crystal; space group; case; theory; remark; result; measured
β-caesium chloride; -; -; PBE0; -; theoretical band gap 6.82 eV; CsCl (Pm-3m): band gap 8.3 eV
monoclinic MoWGe2Si2; Cm; -; r²SCAN; -; "lattice constant a 8.643 Å; lattice constant b 3.266 Å; lattice constant c 6.530 Å; density 9.365 g/cm³; mean distance to the nearest neighbour 2.618 Å; β of the conventional cell 112.2 °"; -
CuSc; Cmcm; -; GGA-PBEsol; -; formation energy -0.23 eV/atom; -
trigonal ZrS2 (zirconium(IV) sulfide); P-3m1; -; LDA; -; theoretical smallest direct gap 1.305 eV; -
monoclinic NiPt7Ge3Si5; Pm; (001) plane strained biaxially by +2.4%, remaining dimensions unchanged; GGA-PBEsol; -; "density of states within about 0.4 eV of the Fermi level 0.290 states/eV per atom; energy relative to the unstrained cell 20.08 meV/atom; mean in-plane stress, positive in tension 8.513 GPa"; -
trigonal MoNbCSi; P3m1; keeping the WMoCSi lattice; GGA-PBEsol; -; theoretical band gap 0.00 eV; -
cubic TlBiRbCsCl6; F-43m; -; rev-vdW-DF2; -; hole mass (harmonic mean over directions) 0.192 m_e; -
fluorite-type nickel disilicide; -; -; PET-OMAD-S (machine-learned potential); -; volume 13.1 Å³/atom; volume 13.17 Å³/atom (diffraction)
orthorhombic AlB3P4; Pmm2; -; rev-vdW-DF2; doubtful; electron effective mass 0.44 m_e; -
monoclinic NbTaS5; Pm; -; rSCAN; -; density of states within about 0.2 eV of the Fermi level 0.545 states/eV per atom; -
hexagonal IrLi; P-6m2; -; GGA-PBEsol; -; resistivity times mean free path, ρλ (along c) 865.3 10⁻¹⁶ Ω m²; -
trigonal Cd2Hg2S3Se; P3m1; -1% biaxial strain parallel to (11-20); GGA-PBEsol; -; volume 25.8 Å³/atom; -
orthorhombic Pb2MgS2Se; Immm; (001) plane strained biaxially by -3.6%, remaining dimensions unchanged; revPBE; -; "energy relative to the unstrained cell 26.84 meV/atom; mean in-plane stress, positive in tension -5.020 GPa"; -
Li2SbNbO6; R-3; -; GGA-PBEsol; -; lowest optical phonon at the zone centre (negative if imaginary) 125.2 cm⁻¹; -
cubic lead zirconium oxide; Pm-3m; -; r²SCAN; -; electron effective mass 0.29 m_e; -
orthorhombic PtZrSi2; Pmn21; -2.4% biaxial strain parallel to (010); vdW-DF-cx; -; density of states within about 0.2 eV of the Fermi level 0.245 states/eV per atom; -
monoclinic ZnMnTe2; Cm; (010) plane strained biaxially by +1.5%, remaining dimensions unchanged; MACE-MPA-0 (machine-learned potential); -; "energy relative to the unstrained cell 3.935 meV/atom; mean in-plane stress, positive in tension 1.310 GPa"; -
monoclinic Hf8C3N3; C2/m; +2% biaxial strain parallel to (001); r²SCAN; -; "density of states within about 0.4 eV of the Fermi level 0.409 states/eV per atom; energy relative to the unstrained cell 12.84 meV/atom; mean in-plane stress, positive in tension 7.717 GPa"; -
HfZrO3Te; Pmm2; -; GGA-PBEsol; -; "shear modulus (Hill average) 28.63 GPa; Young's modulus (Hill average) 69.47 GPa; Poisson's ratio (Hill average) 0.213; longitudinal speed of sound in a polycrystal 3.368 km/s; transverse speed of sound in a polycrystal 2.033 km/s"; -
rhombohedral Ni2TiSrAs2; R3m; -; PET-OMat-S (machine-learned potential); -; "elastic constant C44 34.34 GPa; Poisson's ratio (Hill average) 0.283; longitudinal speed of sound in a polycrystal 4.816 km/s; transverse speed of sound in a polycrystal 2.648 km/s; elastic Debye temperature 330.6 K"; -
Al2AsSb; R3m; +1.5% biaxial strain in the (0001) plane, other dimensions held; HSE06@PBE; -; theoretical smallest direct gap 0.829 eV; -
w-boron nitride; P63mc; [0001] axis strained uniaxially by -1.5%; GW (G₀W₀@PBE); -; theoretical smallest direct gap 10.35 eV; BN (hexagonal (h-BN), P63/mmc): smallest direct gap 6.4 eV (film, 300 K, photocurrent spectroscopy)
rhombohedral Co4GeSi3; R3; -3.6% biaxial strain parallel to (10-10); GGA-PBEsol; -; "energy relative to the unstrained cell 40.70 meV/atom; mean in-plane stress, positive in tension -17.00 GPa"; -
hexagonal Mo3WO8; P-6m2; [1-100] axis strained uniaxially by +2%; rev-vdW-DF2; -; theoretical smallest direct gap 1.164 eV; -